formula & symmetry & system & method & remark & result & experimental value \\
\hline
Ge4S2SeTe & - & sheet & HSE06 & - & calculated VBM–CBM gap 1.3 eV & - \\
alpha-quartz SiO2 & P3221 & - & r2SCAN & doubtful: it includes the strain energy of another functional's geometry & ΔE$_f$ -3.0 eV/atom & formation enthalpy -911 kJ/mol (α quartz, 298.15 K) \\
SnPbSSe & - & sheet & HSEsol & - & calculated VBM–CBM gap 1.2 eV & - \\
VMo$_2$N$_3$ & P6$_3$/mmc, No. 194 & - & PBEsol & - & crystallographic density D$_x$ 8.463 g/cm^3; average nearest-neighbor distance 2.102 Å; length of lattice vector a 2.795 Å; unit cell dimension c 16.53 Å & - \\
AgIn$_4$ & P$\bar{6}$m2, No. 187 & - & PBEsol & - & crystallographic density D$_x$ 8.007 g/cm^3; average nearest-neighbor distance 3.092 Å; length of lattice vector a 3.282 Å; unit cell dimension c 25.21 Å; mean distance d$_{avg}$ of the 12 nearest atoms from the In site 3.251 Å & - \\
K$_2$NaFe$_2$F$_7$ & Ccce, No. 68 & - & r2SCAN & - & calculated band gap on the k-point mesh, which may exceed the true gap (0 if below 0.1 eV) 1.29 eV & - \\
CoAu$_2$Cu & C2/m, No. 12 & biaxially strained by +2% in the (100) plane & PBEsol & - & maximum first-shell Cu–neighbour separation r$_{max}$ 2.862 Å; ε$_{zz}$ (z normal to the (100) plane) -1.829 % & - \\
HAsTe$_3$ & R$\bar{3}$, No. 148 & - & PBE+D3 & - & ΔE$_f$ 0.2 eV/atom & - \\
kyanite (Al$_2$SiO$_5$) & - & under 3 GPa pressure & rigid-ion Morse (force field) & - & atomic volume 9 Å³ per atom & Al2SiO5 (P-1) at ambient pressure: volume 9.13 Å³/atom (diffraction) \\
MnCuZnAl & P4mm & - & PBE & - & magnetic moment 0.6 μ_B/atom & - \\
Na$_2$TaNbSe$_6$ & Fm$\bar{3}$m, No. 225 & under 4 GPa pressure & r2SCAN & - & atomic volume 25 Å³ per atom & - \\
In$_2$AlN$_2$As & P3m1, No. 156 & - & PBEsol+D3(BJ) & - & atomic volume 16 Å³ per atom & - \\
WGeSi & Cmcm & -0.8% uniaxial strain along [100] & LDA & - & length of lattice vector a 4.551 Å; b-axis lattice constant 7.977 Å; unit cell dimension c 4.587 Å; crystallographic density D$_x$ 11.35 g/cm^3; average nearest-neighbor distance 2.613 Å; d$_{min}$(W–first shell) 2.610 Å & - \\
Pb$_7$GeO$_8$ & Cm, No. 8 & biaxially strained by -1% in the (001) plane & rev-vdW-DF2 & - & atomic volume 18 Å³ per atom & - \\
MoCrC$_2$ & P6$_3$/mmc, No. 194 & ε$_{biax}$ = -3% in the (0001) plane, all other strains zero & PBEsol & - & E$_{strain}$ 45.53 meV per atom; average in-plane stress (tensile positive) -28.01 GPa & - \\
wurtzite cadmium(II) telluride & - & - & SevenNet-l3i5 (machine-learned potential) & - & atomic volume 36 Å³ per atom & CdTe (F-43m): volume 34.01 Å³/atom (diffraction) \\
NbMoS4 & - & sheet, +3% uniaxial strain in its plane, at right angles to a shortest lattice vector & GFN1-xTB (tight binding) & - & density of states within about 0.2 eV of the Fermi energy 0.885 states/eV per atom; E$_{strain}$ 5.741 meV per atom; uniaxial stress as force per unit width (positive for tension) 1.827 N/m & - \\
PtS2 & P-3m1 & +1.6% uniaxial strain along [1-100] & PET-MAD-S 1.6+D3(BJ) (machine-learned potential) & doubtful: it relaxed to a cell whose proportions differ from the given one's by over 8% & atomic volume 19 Å³ per atom & unstrained PtS2 (P-3m1): volume 18.26 Å³/atom (diffraction) \\
MgSn$_2$O$_3$ & - & 2D slab, uniaxially strained by +2% along a shortest lattice vector & PET-OMAD-S (machine-learned potential) & - & E$_{strain}$ 3.445 meV per atom; uniaxial stress as force per unit width (positive for tension) 1.472 N/m & - \\
β-potassium bismuth disulfide & - & - & PBEsol0 & - & calculated VBM–CBM gap 2.7 eV & band gap 1.55 eV (powder, diffuse reflectance) \\
Ge2SSe3 & C2 & +2.4% biaxial strain in the (001) plane, other dimensions held & PBEsol & doubtful & hole effective mass m$_h$* harmonically averaged over directions 0.492 m0 & - \\
BST 50/50 & Pm, No. 6 & ε$_{biax}$ = +1.6% in the (100) plane, all other strains zero & PBEsol & doubtful & hole effective mass m$_h$* harmonically averaged over directions 1.216 m0 & - \\
Au$_8$O$_3$S & P$\bar{4}$2m, No. 111 & - & PW91 & - & calculated VBM–CBM gap 0.5 eV & - \\
TlGaBi$_2$ & P4/mmm, No. 123 & - & PBEsol & - & atomic volume 27 Å³ per atom & - \\
HfPtNi2Si4 & Pm & - & SevenNet-l3i5 (machine-learned potential) & doubtful: it relaxed to a cell whose proportions differ from the given one's by over 8% & G$_{VRH}$ 36.21 GPa; polycrystalline Young's modulus (Hill) 100.8 GPa & - \\
lanthanum zinc niobium oxide La₂ZnNbO₆ & P4/mmm & at the lattice parameters of La₂ZnVO₆ & PBEsol & - & density of states within about 0.2 eV of the Fermi energy 0.335 states/eV per atom & - \\
HfSiC$_2$ & P6$_3$mc, No. 186 & biaxially strained by -0.8% in the (0001) plane & PBEsol & doubtful & mean electronic dielectric constant ε$_∞$ 13.69 & - \\
SiCO$_4$ & P2$_1$, No. 4 & biaxially strained by +1.2% in the (001) plane & PBEsol & - & maximum first-shell O–neighbour separation r$_{max}$ 1.631 Å; ε$_{zz}$ (z normal to the (001) plane) -0.556 % & - \\
MgZn$_2$Se$_3$ & Imm2, No. 44 & - & PBE+D3 & - & hole effective mass m$_h$* harmonically averaged over directions 0.312 m0 & - \\
MgZn3O4 & P-4m2 & +3% uniaxial strain along [110] & MACE-MPA-0 (machine-learned potential) & - & lowest q = 0 optical phonon frequency ν$_{opt}$ (minus sign if imaginary) 102.1 cm⁻¹ & - \\
SrHfSb$_6$ & Cm, No. 8 & under 1.5 GPa pressure & RPBE & - & density of states within about 0.2 eV of the Fermi energy 0.456 states/eV per atom & - \\
ZrMoCS & P$\bar{6}$m2, No. 187 & ordered P$\bar{6}$m2 structure with 0% unlike-atom pairs & PBEsol & - & ΔE$_f$ -0.8 eV/atom & - \\